How well do first-principles methods describe DyAg2In (Fm-3m)?

Lattice constant a
- calculated, GGA-PBEsol: 6.902 Å
- lab: 6.87 Å (diffraction)
- lab: 6.91 Å (diffraction)

Volume
- calculated, PET-OMat-S (machine-learned potential): 21.34 Å³/atom
- calculated, rMS-RPBEl: 21.37 Å³/atom
- calculated, GGA-PBE: 21.42 Å³/atom
- calculated, r²SCAN: 20.83 Å³/atom
- calculated, GGA-PBEsol: 20.21 Å³/atom
- lab: 20.62 Å³/atom (diffraction)
- lab: 20.27 Å³/atom (diffraction)